Computed values

CaGaAsO (No. 186), in the unit cell of CaAlAsO
functional: r2SCAN meta-GGA
remark: doubtful: two programs disagree under PBEsol
mean electronic relative permittivity: 6.929
long-wavelength refractive index (mean over directions): 2.632
birefringence (extraordinary less ordinary index): -0.577

NiAu4Cu2 (I4/mmm)
functional: SevenNet-0 (machine-learned potential)
volume: 16 Å³/atom

Hf2SnS4Se2 (No. 164)
functional: r2SCAN+D3(BJ)
formation energy: -1.4 eV/atom

LuYO3 (No. 11)
functional: r2SCAN+D3(BJ)
volume: 16 Å³/atom

Mg6TlGaN (No. 216)
functional: AM05
density of states within about 0.4 eV of the Fermi level: 0.392 states/eV per atom
highest zone-centre vibration of the computed cell: 450.9 cm⁻¹
energy of mixing from Mg6Tl2N and Mg6Ga2N in the Fm-3m structure: 5.652 meV/atom

VMoSi2C4 (No. 156), in the unit cell of WMoSi2C4
functional: DFT (PBEsol)
resistivity at 300 K: 158 μΩ cm

Ag2ZnSiSSe3 (No. 8), -1.6% biaxial strain parallel to (100)
functional: DFT (PBEsol)
lowest optical phonon at the zone centre (negative if imaginary): 36.42 cm⁻¹

ZrPtGa (No. 194), +0.75% [11-20] uniaxial strain
functional: DFT (PBEsol)
lowest optical phonon at the zone centre (negative if imaginary): 62.65 cm⁻¹

Pd6Ge2Si (No. 189)
functional: WC
remark: doubtful: it includes the strain energy of another functional's geometry
formation energy: -0.6 eV/atom

2H-AgAlO2
functional: RPA@r2SCAN
formation energy: -2.2 eV/atom

B2 TiCo (No. 221), +3% biaxial strain parallel to (110)
functional: DFT (PBEsol)
lowest optical phonon at the zone centre (negative if imaginary): 208.2 cm⁻¹

Cu2O (No. 224), +2% biaxial strain parallel to (110)
functional: r2SCAN meta-GGA
volume: 13 Å³/atom
measured: unstrained Cu2O (Pn-3m): volume = 12.96 Å³/atom (diffraction)

Ba2OBrI (No. 12)
functional: r2SCAN meta-GGA
formation energy: -2.6 eV/atom

ordered Sn0.5Si0.5C3 (No. 156)
functional: rSCAN
remark: doubtful: it includes the strain energy of another functional's geometry
formation energy: 1.0 eV/atom

BaAl2S4 (No. 97)
functional: PET-MAD-S 1.6 (machine-learned potential)
elastic constant C44: 22.45 GPa
Poisson's ratio (Hill average): 0.243
longitudinal speed of sound in a polycrystal: 4.701 km/s
transverse speed of sound in a polycrystal: 2.737 km/s
elastic Debye temperature: 306.0 K

alpha-NaFeO2-type SrHfN2
functional: DFT-LDA
computed band gap: 0.2 eV